DFT results

formula	symmetry	case	measured	theory	remark	result
NbSe<sub>2</sub> (niobium diselenide)	-	two-dimensional (2D) nanosheet	-	revPBE	without LO-TO splitting	maximum zone-center phonon frequency (no LO-TO splitting) 280 cm^-1
VSn<sub>3</sub>S<sub>6</sub>Se<sub>2</sub>	P2/m	+0.8% biaxial strain in the (001) plane	-	PBE+D3(BJ)	-	cell volume per atom 22.1 Å³/atom
AlNi	R-3m	-	AlNi (Pm-3m): volume = 11.96 Å³/atom (diffraction)	AM05	-	cell volume per atom 12.2 Å³/atom
intermetallic RuIrCo<sub>2</sub>	C2/m	-	-	LDA	doubtful: it includes the strain energy of another functional's geometry	ΔE<sub>f</sub> 0.16 eV per atom
vanadium tungsten nitride VWN<sub>2</sub>	P4/mmm	on the lattice of TiWN2	-	rSCAN	-	DOS near E<sub>F</sub> (about ±0.2 eV) 0.622 states/eV per atom; avg. Fermi velocity v<sub>F</sub> 3.740 10⁵ m/s; spin polarisation near the Fermi level 8.77 %; maximum local spin moment 1.894 μB
Ag3SBr	R3	-	-	LDA	-	lowest ω<sub>opt</sub>(Γ) (< 0 if imaginary) 62.31 cm^-1
Rb2Au2Hf2PN3	Fmm2	-	-	PBEsol	doubtful	ΔE<sub>f</sub> -0.55 eV per atom
CdHg<sub>4</sub>S<sub>4</sub>Te	R3m	-	-	Stillinger-Weber (force field)	-	shear modulus (VRH average) 22.65 GPa; aggregate Young's modulus Y (VRH) 60.43 GPa; c<sub>11</sub> 90.74 GPa; c<sub>12</sub> 45.79 GPa; c<sub>13</sub> 43.42 GPa; c<sub>33</sub> 99.56 GPa
SiSbI	P3m1	-	-	LDA	-	ΔE<sub>f</sub> -0.05 eV per atom
CaF2-type cobalt disilicide	-	-2% biaxial strain in the (001) plane	unstrained CoSi2 (Fm-3m): volume = 12.87 Å³/atom (diffraction)	SevenNet-0 (machine-learned potential)	-	cell volume per atom 12.8 Å³/atom
Zn<sub>3</sub>S<sub>2</sub>Se	Cm	-	-	r2SCAN	-	CBM effective mass 0.18 m0
B<sub>2</sub>NP	P3m1	-1% uniaxial strain along [1-100]	-	LDA	-	E(ε) − E(0) 1.281 meV per atom; axial stress under uniaxial loading (tensile positive) -4.726 GPa
hafnium lead oxide HfPbO<sub>4</sub>	P-4m2	-	-	PBE	-	cell volume per atom 12.5 Å³/atom
Ga2AlAs3	Imm2	+0.8% biaxial strain in the (001) plane	-	PBEsol	-	theoretical band gap 0.75 eV
rock-salt silver fluoride	Fm-3m	-	volume = 14.89 Å³/atom (diffraction)	r2SCAN	-	cell volume per atom 14.9 Å³/atom
AsSbS3	-	sheet	-	PBE	-	in-plane ⟨Y<sub>2D</sub>⟩ 72.97 N/m
BaSrTi2O6	P4mm	+1.6% uniaxial strain along [110]	Ba0.5Sr0.5TiO3 (alloy, Pm-3m): optical gap = 3.96 eV (film)	PBEsol	-	theoretical band gap 1.80 eV
Mg3Zn4O7	Cm	Cm order with 48% unlike pairs	-	LAK	doubtful: it includes the strain energy of another functional's geometry	ΔE<sub>f</sub> -2.28 eV per atom
TiVO4	I-4m2	+0.5% uniaxial strain along [001]	-	PBE	-	DOS near E<sub>F</sub> (about ±0.2 eV) 0.549 states/eV per atom; spin polarisation near the Fermi level 95.71 %; maximum local spin moment 0.795 μB; E(ε) − E(0) 0.089 meV per atom; axial stress under uniaxial loading (tensile positive) 0.453 GPa
titanium tungsten niobium silicide TiW<sub>2</sub>NbSi<sub>4</sub>	Pmm2	-	-	PBE	-	cell volume per atom 15.3 Å³/atom
C15 CaNi<sub>2</sub>	Fd-3m	+2.4% biaxial strain in the (001) plane, other dimensions held	-	PBE	-	DOS near E<sub>F</sub> (about ±0.2 eV) 0.970 states/eV per atom; E(ε) − E(0) 10.21 meV per atom; mean in-plane stress (negative in compression) 4.432 GPa
intermetallic YCu<sub>4</sub>Al<sub>8</sub>	I4/mmm	-1% biaxial strain in the (100) plane	-	SevenNet-l3i5 (machine-learned potential)	-	E(ε) − E(0) 1.611 meV per atom; mean in-plane stress (negative in compression) -1.714 GPa
ZnSiN2	Ima2	-	-	PET-MAD-S 1.6 (machine-learned potential)	-	lowest ω<sub>opt</sub>(Γ) (< 0 if imaginary) -230.2 cm^-1
intermetallic RuPt	P4/mmm	-	-	PET-OMAD-S (machine-learned potential)	without LO-TO splitting	maximum zone-center phonon frequency (no LO-TO splitting) 206 cm^-1